* Co, (0001) film, about 12 Å thick: PBE net magnetic moment 1.65 μB/atom
* trigonal tellurium(10-11) surface [P3121], 14.8 Å slab: HSE06 work function 5.31 eV; vs expt.: Te (A8, P3121): work function 4.76 eV (photoelectric)
* Hg2Mg(110) surface [I4/mmm], 8.3 Å slab: PBE work function 4.01 eV
* CNTi2(10-10) surface [P-3m1], 5.2 Å slab: r²SCAN work function 2.89 eV
* S8SnTi3 [P-3m1], two-dimensional (2D) nanosheet, thickness of 2 layers: r2SCAN+rVV10 cleavage energy 0.33 J/m2
* Bi2SSe2 [Pnma]: PBE (remark: doubtful: it includes the strain energy of another functional's geometry) energy of mixing from Bi2Se3 and Bi2S3 in the Pnma structure 11.73 meV/atom
* tetradymite-type Sb2SeTe2 [R-3m]: PBE+D3(BJ) volume 29.7 Å³/atom; vs expt.: volume 30.32 Å³/atom (302 K, diffraction)
* hcp hafnium(10-10) surface [P63/mmc], 10.9 Å slab: r²SCAN surface energy 2.10 J/m2
* Cr2LiNaO4 [P-1], neutral chromium vacancy, 32-atom supercell: PBE net spin moment of the cell 2 μB, largest spin moment on one atom 2.292 μB
* Pb4SnS4Se [I4mm]: PBEsol hole mass (harmonic mean over directions) 0.271 m_e
* cadmium iodide (CdI2) [R-3m]: CHGNet 0.3.0+D3(BJ) (machine-learned potential) volume 35.8 Å³/atom; vs expt.: CdI2 (P3m1): volume 35.47 Å³/atom (diffraction)
* Cs2Pt3S2Se2(110) surface [Fmm2], 11.2 Å slab: PBEsol work function 3.98 eV